DFT results

MACE-MPA-0 (machine-learned potential) predicts that NiAg2Al5 (space group Pmm2) (biaxial ε∥ = +2.4%, (001) plane) has a strain energy of 5.775 meV per atom and an average in-plane stress (tensile positive) of 2.491 GPa.
PBE+D3(BJ) gives InGa3S4 (space group P3m1) a volume per atom of 22.7 Å³ per atom.
RPBE gives Ba2AlTaO6 (space group P4/mmm) (biaxial ε∥ = +1%, (001) plane) (remark: doubtful) a hole effective mass mh* harmonically averaged over directions of 1.381 mₑ.
DFT-PBEsol gives CaCo2Si4O12 (space group C2) a volume per atom of 11.2 Å³ per atom.
DFT-PBE gives CdMnSeTe (space group R3m) (remark: not the ground state) a largest atomic spin magnetic moment of 4.524 μB.
MACE-MPA-0 (machine-learned potential) predicts that ordered PtGe0.5Si0.5 (space group P4/mmm) has a volume per atom of 15.7 Å³ per atom.
DFT-PBE predicts that Sr2ZrTiO6 (space group P4/mbm) has a relative energy E_rel (reference: I4/m ordering) of 2.829 meV per atom.
PBE+U predicts that YCr2SbO6 (space group C2/c) has a length of lattice vector a of 10.03 angstrom, a length of lattice vector b of 5.714 angstrom, a c of 9.408 angstrom and a conventional-cell β of 109.6 degrees.
DFT-PBEsol predicts that Ni15Al4 (space group P4/mmm) has a formation energy of -0.28 eV/atom.
DFT-PBE predicts that NaLaSn2O6 (space group C2/m) has a volume per atom of 18.2 Å³ per atom.
DFT-PBEsol predicts that L10 NiFe (space group P4/mmm) has an isotropic aggregate VP of 6.258 km s⁻¹, a vt (polycrystal) of 3.446 km s⁻¹ and a θD from the mean sound velocity of 517.5 K. When NiFe (alloy, Fm-3m) is measured, the Debye temperature is 419 K (from elastic constants, from low-temperature single-crystal elastic constants).
DFT-HSE06 gives PbMgSeTe (space group P3m1) (at 3 GPa) a calculated energy band gap of 1.23 eV.
DFT-PBE gives ReMoWS9 (space group P3m1) a formation energy of 0.06 eV/atom.
MEAM (force field) predicts that CoFe (space group Cmmm) (+1.5% strain applied along the [001] axis) has a volume per atom of 11.5 Å³ per atom. Measurements on unstrained CoFe (Pm-3m) find a volume of 11.66 Å³/atom (diffraction).
DFT-r2SCAN gives AlBN2 (space group R3m) (biaxially strained by +2% in the (0001) plane, cell otherwise fixed) (remark: without LO-TO splitting) a highest Γ-point phonon frequency of 1010 1/cm.
DFT-PBE predicts that L12 PtNi3 (space group Pm-3m) (on the lattice of MnNi3) has a density of electronic states g(E) within roughly 0.2 eV on either side of the Fermi level of 1.572 states/eV per atom, an avg. Fermi velocity vF of 2.603 10⁵ m/s, a spin polarisation in the vicinity of the Fermi level of -59.04 % and a largest atomic spin magnetic moment of 0.661 μB.
DFT-PBE predicts that MgGeO3 (space group C2/m) (+0.75% uniaxial strain along [100]) has a me* of 0.34 mₑ.
DFT-PBEsol predicts that Ge13Si (space group R3m) (biaxial ε∥ = -3%, (10-10) plane) has a volume per atom of 21.6 Å³ per atom.
DFT-PBE gives Li2TbMn6Cu3 (space group Ama2) a length of lattice vector a of 16.89 angstrom, a length of lattice vector b of 8.818 angstrom and a c of 4.887 angstrom.
DFT-PBEsol gives Ga4AlP2As3 (space group R3m) (biaxially strained by -2.25% in the (0001) plane, cell otherwise fixed) a mean nearest-neighbour distance of 2.363 angstrom, a shortest Ga–neighbor distance in the first coordination shell of 2.334 angstrom and a longest Ga–neighbour distance in the first coordination sphere of 2.431 angstrom.
WC gives B4 MgO a calculated energy band gap of 3.30 eV. Measurements on MgO (phase not stated) find a band gap of 7.8 eV (bulk value, approximate).
DFT-PBEsol predicts that PtFe (space group R-3m) (remark: not the ground state) has a density of electronic states g(E) within roughly 0.4 eV on either side of the Fermi level of 1.131 states/eV per atom and a largest atomic spin magnetic moment of 2.465 μB. Measurements on PtFe (CuAuI type, P4/mmm) find an ordered moment of 2.8 μB (for Fe, 300 K, atomically ordered).
HSE06@PBE predicts that AsAlO3 (space group R3m) has a calculated direct gap Eg,dir of 5.769 eV.
DFT-r2SCAN predicts that a sheet of SnBrI (remark: without LO-TO splitting) has a highest Γ-point phonon frequency of 157 1/cm.
PW91 predicts that Hf3In2Ga3 (space group P-6m2) has a density of electronic states g(E) within roughly 0.2 eV on either side of the Fermi level of 0.582 states/eV per atom.
PBE+D3(BJ) predicts that NbPtS4 (space group C2/m) has an average S-site bond length (3 nearest neighbors) of 2.444 angstrom.
PBE+D3(BJ) predicts that Bi6TeSe5 (space group P3m1) (biaxial ε∥ = -1%, (0001) plane) has a strain energy of 1.459 meV per atom and an average in-plane stress (tensile positive) of -0.771 GPa.
revPBE predicts that 4H-SiC (-2.4% strain applied along the [0001] axis) (remark: without LO-TO splitting) has a highest Γ-point phonon frequency of 936 1/cm. Experiment gives unstrained SiC (3-layer polytype, F-43m) a highest zone-centre phonon of 795 cm⁻¹ (Raman).
DFT-PBEsol gives AlGaCO (space group R3m) (external pressure of 5 GPa) a volume per atom of 11.5 Å³ per atom.
DFT-PBEsol predicts that CrVO4 (space group Cmmm) (-3% uniaxial strain along [001], other dimensions held) has a net magnetization of 0.49 μB per atom.
PBE+U gives Ca2Fe3O5 (space group C2/m) a net magnetization of 0.00 μB per atom.
DFT-PBEsol gives InAg3O2 (space group Cmce) (remark: doubtful) a c of 9.113 angstrom.